Calculated properties

Task: estimate the r2SCAN result for tetragonal TeI4 (space group I41/amd, No. 141).
Answer: ΔEf -0.14 eV atom⁻¹
When TeI4 (phase not stated) is measured, the formation enthalpy is -42 kJ/mol, or -0.0871 eV/atom (298 K, e.m.f. of galvanic cells).

Task: estimate the PBE result for CuAs2O4 (space group P42/mbc).
Answer: highest zone-center phonon frequency with LO-TO splitting 734 cm⁻¹

Task: estimate the vdW-DF2 result for tetragonal RbPb2Br5 (space group I4/mcm, No. 140).
Answer: unit-cell parameter a 8.783 Å and lattice constant c 14.806 Å
When it is measured, a = 8.445, c = 14.593 Å (tetragonal (NH4)Pb2Br5 type, 300 K, synchrotron X-ray powder diffraction).

Q: What does revTPSS give for CrB-type NbB?
A: The volume per atom is 11.3 A^3/atom.
When it is measured, the volume is 11.39 Å³/atom (diffraction).